Computed values

Hf2SnSiO8 (C2/m, #12) by MS-PBEl => hole effective mass (harmonic mean over directions) 1.917 m₀
intermetallic TaMo2 (P4/mmm, #123) by DFT (LDA) => density of states within about 0.2 eV of the Fermi energy 0.472 states/eV per atom
W3VN4 (tungsten vanadium nitride) (Pm, #6) by PET-MAD-S 1.6 (machine-learned potential) => B_0 262 GPa
RePd2PtO6 (rhenium palladium platinum oxide) (Cmmm, #65) by PET-OMat-S (machine-learned potential) (remark: doubtful: it relaxed to a cell whose proportions differ from the given one's by over 8%) => minimum optical phonon frequency ω_min at the Γ point (imaginary modes negative) 76.46 1/cm
CaAlAsO (P63mc) by mBJ => hole effective mass (harmonic mean over directions) 0.402 m₀
Sn9Si (tin silicide) (I-4, #82) by r2SCAN+SOC => V/N 33.5 Å³/atom
B6AsN5 (P31m, #157) by PET-OMAD-S (machine-learned potential) => E_form -0.73 eV/atom
Sn6SiC (P3m1, #156) by hybrid DFT (HSE06) => minimum optical phonon frequency ω_min at the Γ point (imaginary modes negative) 28.04 1/cm
Sn2ZrS4Se2 (P3m1, #156), +1.5% uniaxial strain along [11-20] by rVV10 => theoretical VBM–CBM gap 0.54 eV
La3P2Te (Immm, #71) by DFT (LDA) => density of states within about 0.4 eV of the Fermi energy 0.310 states/eV per atom
normal spinel magnesium aluminate, +2.4% uniaxial strain along [111] by HSE06+BSE => index of refraction n at a wavelength of 589 nm accounting for electron-hole attraction 1.783 [experiment: unstrained MgAl2O4 (spinel, Fd-3m): refractive index 1.723 (at 589 nm, approximate value)]
alpha-silicon nitride, +4.5% biaxial strain in the (11-20) plane by GFN1-xTB (tight binding) => V/N 12.1 Å³/atom [experiment: unstrained Si3N4 (P31c): volume 10.49 Å³/atom (diffraction)]
TiCoSi (P4/nmm) by SevenNet-l3i5 (machine-learned potential) => modulus of rigidity (Hill average) 48.62 GPa, polycrystalline Young's modulus (Hill) 131.7 GPa, C11 197.3 GPa, C12 140.7 GPa, C13 124.6 GPa, C33 190.1 GPa
GaInCu2SeTe3 (P1, #1), at 6 GPa by DFT (r2SCAN) => V/N 25.0 Å³/atom
intermetallic TiIr2In (I4/mmm, #139) by hybrid DFT (HSE06) => V/N 15.5 Å³/atom
ramsdellite-type titanium dioxide by SCAN+rVV10 => V/N 11.2 Å³/atom [experiment: volume 11.43 Å³/atom (diffraction)]
Na2RuI6 (sodium ruthenium iodide) (R-3, #148) by HISS => max. atomic spin moment m_s 1.954 μB
Cd2Mg3S2Te3 (R3m) by PET-OMAD-S+D3(BJ) (machine-learned potential) => minimum optical phonon frequency ω_min at the Γ point (imaginary modes negative) 19.22 1/cm
CsNS3 (R3m, #160), on the lattice of FrNS3 by PET-MAD-S 1.6 (machine-learned potential) => minimum optical phonon frequency ω_min at the Γ point (imaginary modes negative) 57.79 1/cm
Ir2LaB2C (I4/mmm, #139) by MS-PBEl => density of states within about 0.2 eV of the Fermi energy 0.386 states/eV per atom
HfZrSe2Te2 (P-3m1) by SCAN+rVV10 => V/N 27.9 Å³/atom
CsRbMg2Cl6 (cesium rubidium magnesium chloride) (Fm-3m, #225) by AK13 => CBM effective mass 0.48 m₀
Ag2WTe4 (I-42m) by DFT (LDA) (remark: doubtful) => CBM effective mass 0.40 m₀
intermetallic ZnGaSnBi3 (C2, #5) by DFT (r2SCAN) => density of states within about 0.4 eV of the Fermi energy 0.150 states/eV per atom, maximum zone-centre phonon frequency ω_max of the modelled cell 178.8 1/cm
Ta2GeSi3 (C2, #5) by HSE03+SOC => density of states within about 0.2 eV of the Fermi energy 0.217 states/eV per atom
PtZr2S4Se2 (P3m1, #156) by rVV10 (remark: doubtful: the gap is so narrow that the bands may be inverted) => CBM effective mass 0.71 m₀
intermetallic W2Mo2Al3Pt (Cmm2, #35), on the lattice of W2Mo2Ir3Pt by hybrid DFT (HSE06) => theoretical VBM–CBM gap 0.00 eV
MgSeO4 (I-4) by DD-PBE0 => theoretical VBM–CBM gap 9.48 eV
intermetallic Ti2PtAgAl2 (P-6m2, #187) by DFT (PBEsol) => a 4.425 Å, length of lattice vector c 5.484 Å, crystal density 8.084 g/cc, mean nearest-neighbor separation 2.595 Å
HfTiO4 (I41md), +2.4% uniaxial strain along [001] by hybrid DFT (HSE06) => a 6.615 Å, length of lattice vector c 6.320 Å, crystal density 6.974 g/cc, mean nearest-neighbor separation 1.975 Å, shortest center-to-vertex distance in the O coordination polyhedron 1.933 Å, first-shell O bond distance (max.) 2.102 Å [experiment: unstrained HfTiO4 (Pbcn): density 7.21 g/cm³]
GaSc4B3O12 (P-1, #2) by MACE-MPA-0 (machine-learned potential) => modulus of rigidity (Hill average) 33.32 GPa, polycrystalline Young's modulus (Hill) 85.26 GPa, Poisson's ratio from the Hill-averaged bulk and shear moduli 0.279, polycrystalline longitudinal elastic wave velocity v_l 5.844 km s⁻¹, polycrystalline shear wave velocity 3.233 km s⁻¹, Debye temperature from elastic constants 464.0 K
NiSnF6 (nickel tin fluoride) (R-3, #148), -3% uniaxial strain along [0001], other dimensions held by DD-r2SCANH => magnetic moment 0.25 μB/atom